DFT results

Within PBE+D3(BJ), In2GaSeS3 (P3m1) (at 1.5 GPa) is found to have a volume change of -3.769 %.
Within AM05, the tin oxide SnO (Fm3̄m) (remark: doubtful: so small a gap may close between the k-points) is found to have a calculated band gap of 0.0 eV. When SnO (P4/nmm) is measured, the band gap is 0.7 eV.
Within DFT (PBEsol), NbSTe (P6₃mc) is found to have a mean density of states in a window of roughly ±0.2 eV centred on EF of 1.104 states/eV per atom.
AuCu3-type YSn3 (Pm-3m) was studied in DFT (PBE), where its average volume per atom equals 26 Å^3/atom.
Li4SrSe2I2 (P4/mmm) was studied in PET-OMat-S (machine-learned potential), where its heat of formation equals -1.4 eV/atom.
Within DFT (PBE), ZrSiO4 (P21/m) (remark: doubtful) is found to have a direction-averaged hole mass mh (harmonic mean) of 3.257 m_e.
Within revPBE+D3(BJ), the silver copper aluminum oxide AgCu₂Al₃O₆ (C2/m) is found to have a direction-averaged hole mass mh (harmonic mean) of 1.476 m_e.
intermetallic SnAg₂Cd (Fm3̄m) (P = 12 GPa) was studied in PET-MAD-S 1.6 (machine-learned potential), where its average volume per atom equals 18 Å^3/atom.
Within DFT (PBEsol), ordered CdS₀.₂Se₀.₈ (I4̄m2) is found to have a heat of formation of -0.6 eV/atom.
ice VIII (H₂O) ((001) in-plane biaxial strain of +1%) was studied in PBE+D3(BJ), where its a-axis length equals 4.747 Å, its lattice constant c equals 6.741 Å, its crystallographic density Dx equals 1.575 g/cm3, its mean NN distance equals 0.990 Å and its strain perpendicular to the (001) plane equals -0.387 %. When unstrained H2O (I41/amd) is measured, a = 4.678, c = 6.803 Å (diffraction). When unstrained H2O (ice VIII, I41/amd) is measured, the density is 1.5 g/cm³ (98 K, quenched, metastable at 1 atm, X-ray diffraction).
Within DFT-LDA, the copper zinc indium antimonide CuZnInSb₂ (Pmmm) (remark: doubtful) is found to have a density of states at the Fermi level of 0.465 states/eV per atom.
GaAl5As6 (P3m1) was studied in DFT (PBEsol), where its heat of formation equals -0.4 eV/atom.
VSeS (P6̄m2) was studied in DFT (r2SCAN), where its magnetization M equals 0.3 μB/atom.
the barium magnesium cadmium antimonide BaMgCd₄Sb₄ (P2/m) was studied in PET-OMat-S (machine-learned potential), where its average volume per atom equals 31 Å^3/atom.
Sc4AlN5 (I4/m) was studied in MACE-MPA-0 (machine-learned potential), where its average volume per atom equals 11 Å^3/atom.
Within SevenNet-0 (machine-learned potential), SnO2 (I4/m) is found to have an average volume per atom of 16 Å^3/atom. Experimentally, SnO2 (P42/mnm) has a volume of 11.92 Å³/atom (diffraction).